- rock-salt barium oxide (Fm-3m, #225): r2SCAN+D3 (remark: of the electrons alone, at long wavelengths) refractive index 1.97, birefringence 0.000; vs experimental value: refractive index 1.98 (at 589.3 nm, 293 K)
- spinel iron orthogermanate: r2SCAN lattice constant a 8.393 Å; vs experimental value: a = 8.411 Å (spinel)
- zircon-type holmium phosphate: optB88-vdW bulk modulus 152 GPa; vs experimental value: bulk modulus 152 GPa (zircon, single crystal, 300 K, high-pressure single-crystal XRD)
- merenskyite (palladium ditelluride): r2SCANh volume 25 Å³ per atom; vs experimental value: volume 23.90 Å³/atom (113 K, diffraction)
- elpasolite cesium silver bismuth bromide: PBEsol highest phonon at Γ with LO-TO splitting 176 cm⁻¹
- chrysoberyl (beryllium aluminate): PBE electronic permittivity 3.18
- tetragonal K₂Ce(PO₄)₂ (I4₁/amd, #141): BLYP lattice constant a 6.970 Å, lattice constant c 18.172 Å; vs experimental value: a = 7.032, c = 16.68 Å (diffraction)
- Sr2InNbO6 (P21/c): r2SCAN+D3 lattice constant a 5.718 Å, lattice constant b 5.751 Å, lattice constant c 9.917 Å, cell angle β 125.30 degrees; vs experimental value: a = 5.735, b = 5.742 Å (neutron powder diffraction, on the paper's own axes)